First-principles data

According to MN12-L, Si substituting for C (5-fold site) in Mg2C3 in C2/m (1 in 36) has a calculated largest E$_g$ near the Fermi energy of 1.699 eV and a calculated gap between the highest occupied and lowest unoccupied levels of 1.699 eV.
At the GGA-PBEsol level, Pd$_4$Ni in I4/mmm shows a volume per atom of 13.8 Å^3/atom.
At the r²SCAN level, the (110) surface of Mn2CoAl in P4mm (4.0 Å film) shows a work function of 4.40 eV.
At the HSE level, the (100) face of CrB-type NbB in Cmcm (film 6.6 angstroms in thickness) shows a calculated energy band gap of 0.00 eV. Experimentally, bulk NbB (Cmcm) has a band gap of 0 eV (a metal, no gap).
At the GGA-PBEsol level, neutral O$_\text{i}$ in CoPdNi$_2$ in I-4m2 (32 atoms/cell) (remark: doubtful) shows a total spin magnetic moment of the cell of 27.29 Bohr magnetons.
At the PET-MAD-S 1.6 (machine-learned potential) level, Sc$_4$AgCu$_2$Ga in R-3m shows a shear modulus (VRH average) of 42.06 GPa, an E$_{Hill}$ of 108.0 GPa, an elastic stiffness constant C$_{11}$ of 150.1 GPa, an elastic stiffness constant C$_{12}$ of 54.69 GPa, an elastic stiffness constant C$_{13}$ of 45.66 GPa and an elastic stiffness constant C$_{33}$ of 156.7 GPa.
At the GGA-PBEsol level, the (010) face of CrMoAs$_2$ in Pmc2$_1$ (film 6.2 angstroms in thickness) shows a work function of 3.48 eV.
At the r2SCAN+D3(BJ) level, the (010) face of CN in Pnnm (film 7.9 angstroms in thickness) (remark: doubtful) shows a work function of 4.36 eV.
At the r²SCAN level, the (11-20) face of Pb$_4$CdSTe$_4$ in R-3m (film 6.6 angstroms in thickness) shows an IP of 4.72 eV.
At the r²SCAN level, the (100) surface of LaPdSb2 in P4/nmm (8.9 Å film) shows an E$_{surf}$ of 0.81 J/m².
At the vdW-DF-C09 level, Cd4SSe2Te in Amm2 (remark: doubtful: the gap is so narrow that the bands may be inverted) shows an electron effective mass of 0.06 m_0.
According to HSE, the (001) face of BaNi$_3$Ga$_2$ in P-1 (film 13.9 angstroms in thickness) has a work function of 3.02 eV.
At the GGA-PBEsol level, the (110) face of Sc$_3$RhCo$_2$ in P4/mmm (film 8.8 angstroms in thickness) shows an average DOS within approximately ±0.2 eV of the Fermi level of 0.815 states/eV per atom and a maximum local spin moment of 0.000 Bohr magnetons.
According to HSE, the (100) face of InMnF$_3$ in C2/m (film 10.8 angstroms in thickness) (remark: not the ground state) has an E$_{vac}$ − E$_{CBM}$ of 2.61 eV.
At the DFT-LDA level, the (110) face of YScN$_2$ in I4$_1$/amd (film 9.9 angstroms in thickness) shows an E$_{vac}$ − E$_{CBM}$ of 2.80 eV.
At the HSE12s level, a neutral O interstitial in HfNb2AlC2 in P63/mmc (48-atom cell) shows an average DOS within approximately ±0.4 eV of the Fermi level of 0.258 states/eV per atom.
At the GGA-PBEsol level, the (100) face of Cd$_4$HgSSe$_4$ in Imm2 (film 8.6 angstroms in thickness) shows an E$_{surf}$ of 0.32 J/m².
At the HSE level, B$_\text{Si}$ (site 1 of 4) in ordered Ge$_{0.75}$Si$_{0.25}$ in P3m1 (1 of 12 replaced) (remark: doubtful: it includes the strain energy of another functional's geometry) shows a substitution energy E$_{sub}$ of 1.40 eV.
At the PET-MAD-S 1.6 (machine-learned potential) level, Ti$_8$Cd$_3$Cu in C2/m shows a volume per atom of 17.4 Å^3/atom.
According to MS-PBEl, neutral W$_\text{i}$ in W$_2$TiMoSe$_8$ in Pmm2 (relative to the pure elements, supercell of 24 atoms) (remark: doubtful: it includes the strain energy of another functional's geometry) has a defect formation energy of 2.81 eV.
At the optPBE-vdW level, Cs$_2$VOF$_5$ in I4mm shows a calculated energy band gap of 2.90 eV.
At the rev-vdW-DF2 level, the (110) face of NbW$_3$Mo$_2$ in Imma (film 4.0 angstroms in thickness) shows a calculated energy band gap of 0.00 eV.
According to HSEsol, the (100) face of MgCdZn$_2$O$_4$ in I-4m2 (film 4.4 angstroms in thickness) (remark: doubtful: it includes the strain energy of another functional's geometry) has an E$_{surf}$ of 0.74 J/m².
At the r2SCAN+D3(BJ) level, an isolated sheet of PoSbBr in P3m1 (layer count 3) shows an energy of cleavage of 0.59 J/m².